Compound	Space group	Case	Functional	Remark	Highest Γ-point phonon frequency [cm-1]	expt.
Al$_{2}$PAs	Pmn2$_{1}$	-	PET-OMat-S (machine-learned potential)	without LO-TO splitting	419	-
TaPbSe$_{2}$	P-6m2	-1% uniaxial strain along [11-20]	SevenNet-l3i5 (machine-learned potential)	without LO-TO splitting	255	-
La$_{2}$MoFeSi$_{2}$	P-4m2	-	SevenNet-0 (machine-learned potential)	without LO-TO splitting	366	-
layered perovskite Cs$_{3}$Sb$_{2}$Br$_{9}$	-	-	WC	without LO-TO splitting	211	highest zone-centre phonon 210.9 cm⁻¹ (trigonal layered halide perovskite, powder, Raman scattering)
HfSi5N8	Pm	-	GFN1-xTB (tight binding)	without LO-TO splitting	964	-
NaBiO$_{2}$	C2/c	-	DFT-PBE	without LO-TO splitting	457	-
cubic Laves phase LaNi$_{2}$	-	-	DFT-r2SCAN	without LO-TO splitting	214	-
WC-type MoN	-	+2.4% biaxial strain in the (0001) plane	PET-MAD-S 1.6 (machine-learned potential)	without LO-TO splitting	399	-
Ga2NbSbO8	Cm	-	DFT-PBEsol	without LO-TO splitting	907	-
cubic SrZrO3	Pm-3m	-	DFT-PBEsol	without LO-TO splitting	570	-
Pb$_{4}$S$_{2}$SeTe	P2/m	-	PET-MAD-S 1.6 (machine-learned potential)	without LO-TO splitting	175	-
La$_{2}$LuAlO$_{6}$	C2/m	-	MACE-MPA-0+D3(BJ) (machine-learned potential)	without LO-TO splitting	693	-
YScN$_{2}$	P4/mmm	-	PET-OMat-S (machine-learned potential)	without LO-TO splitting	507	-
BN	Fmm2	+2% uniaxial strain along [010]	vdW-DF-cx	without LO-TO splitting	1388	unstrained BN (hexagonal layered (h-BN), P63/mmc): highest zone-centre phonon 1365 cm⁻¹ (powder, Raman spectroscopy)
CaHfNi2C2	P-4m2	-	PET-OMat-S (machine-learned potential)	without LO-TO splitting	848	-
tetragonal CsO$_{2}$	-	-	DFT-r2SCAN	without LO-TO splitting	1192	highest zone-centre phonon 1137 cm⁻¹ (300 K, Raman)
SnGe	F-43m	-	DFT-PBE	without LO-TO splitting	217	-
SnTiC2	R-3m	-	SevenNet-l3i5 (machine-learned potential)	without LO-TO splitting	646	-
LiPdGaH6	P-31c	-	PET-MAD-S 1.6 (machine-learned potential)	without LO-TO splitting	1541	-
IrSi$_{2}$	Fm-3m	+2.4% uniaxial strain along [001], other dimensions held	PET-OMAD-S (machine-learned potential)	without LO-TO splitting	293	-
HfAuSiP	P4/nmm	-	PET-OMAD-S (machine-learned potential)	without LO-TO splitting	304	-
SnSi$_{4}$C$_{5}$	I-4	-	GFN1-xTB (tight binding)	without LO-TO splitting	784	-
TlBr	-	2D slab	DFT-PBEsol	without LO-TO splitting	115	-
MoWRh3Co3	P-4m2	-	SevenNet-0 (machine-learned potential)	without LO-TO splitting	206	-